Computed values

crystal, symmetry, case, functional, remark, result, experiment
Chevrel Mo6LiS8, -, -, PET-OMat-S (machine-learned potential), -, heat of formation -0.79 eV/atom, -
BaCa3O4, C2/m, -1.5% biaxial strain in the (010) plane, PBEsol, -, average volume per atom 15.1 Å^3/atom, -
Ga2 S1 Sb2 Se1 Te4, Imm2, -, PET-OMat-S (machine-learned potential), -, heat of formation -0.09 eV/atom, -
Lu2 N2 S2 Zr1, P-6m2, -, r2SCAN, -, calculated E_g^dir 1.595 eV, -
rock-salt AgF, -, -, PBEsol, -, average volume per atom 14.6 Å^3/atom, volume 14.89 Å³/atom (diffraction)
Cd1 K4 P2, R-3m, -, PBEsol, -, lowest zone-center optical phonon frequency (negative if imaginary) 52.40 cm-1, -
Ca1 Ga2, P6_3/mmc, at 2 GPa, PET-MAD-S 1.6 (machine-learned potential), -, average volume per atom 20.4 Å^3/atom, -
ordered W0.5Mo0.5, Cmmm, -1.5% biaxial strain in the (001) plane, PET-OMat-S (machine-learned potential), without LO-TO splitting, maximum zone-center phonon frequency (no LO-TO splitting) 243 cm-1, -
In1 Te1, C2/m, +1.5% biaxial strain in the (001) plane, PBE+D3(BJ), -, average volume per atom 30.6 Å^3/atom, unstrained In1 Te1 (Fm-3m): volume 29.22 Å³/atom (diffraction)
Br4 Cl2 Li2 Sn1, I4/mmm, -, MACE-MPA-0 (machine-learned potential), -, lowest zone-center optical phonon frequency (negative if imaginary) -166.6 cm-1, -
PbSrHf2O6, Amm2, -, PBE0@PBE, -, calculated E_g^dir 5.894 eV, -
alpha-NaS, P-62m, +0.8% biaxial strain in the (0001) plane, PET-OMAD-S+D3(BJ) (machine-learned potential), -, average volume per atom 21.1 Å^3/atom, unstrained NaS (R-3m): volume 26.23 Å³/atom (diffraction)
Ge1 Mg1 P2, Pna2_1, -, PET-OMat-S (machine-learned potential), -, average volume per atom 22.6 Å^3/atom, -
Nb1 O4 Ru1, Cmmm, -, PET-OMat-S (machine-learned potential), -, "G_Hill 78.16 GPa; aggregate Young's modulus Y (VRH) 209.2 GPa; Poisson's ratio ν_H in the Hill approximation 0.338; speed of sound (longitudinal, polycrystalline) 7.189 km/s; isotropic aggregate V_S 3.556 km/s; Θ_D (elastic) 525.7 K", -
ordered MoS0.5Se1.5, P3m1, +3.6% uniaxial strain along [0001], PBEsol, -, calculated bandgap energy 0.63 eV, -
Ni1 Pd1 Ru1 Si6, P3m1, -, MACE-MPA-0 (machine-learned potential), -, C44 28.69 GPa, -
PdNiSi2, P21/m, -, PBE, -, heat of formation -0.50 eV/atom, -
H2 K1 Na1 Te2, Pm, -, MACE-MPA-0 (machine-learned potential), -, average volume per atom 28.7 Å^3/atom, -
C, Fd-3m, -, rev-vdW-DF2, -, calculated E_g^dir 5.614 eV, "smallest direct gap 7.02 eV (diamond, single crystal, 295 K, reflectance)"
ordered W0.25Mo0.75S2, Pmm2, "+3% biaxial strain in the (010) plane, other dimensions held", r2SCAN+rVV10, -, orientationally averaged effective hole mass (harmonic average) 0.656 m_e; elastic strain energy 27.88 meV/atom; half-trace of the in-plane stress tensor (compression negative) 7.967 GPa, -
cubic perovskite KMgH3, -, -0.75% biaxial strain in the (001) plane, SevenNet-l3i5 (machine-learned potential), -, average volume per atom 12.9 Å^3/atom, unstrained KMgH3 (Pm-3m): volume 13.04 Å³/atom (diffraction)
Mo1 Re1 Te4, P-6m2, -, LDA, -, N(E) within ~0.2 eV of E_F 0.639 states/eV per atom, -
Ba1 Ca1 O6 Ti2, P4mm, -, HSE06, -, calculated bandgap energy 3.19 eV, -
wurtzite ZnS, -, -0.8% biaxial strain in the (0001) plane, PBEsol, -, perpendicular strain ε_⊥ along the (0001) normal 0.522 %, -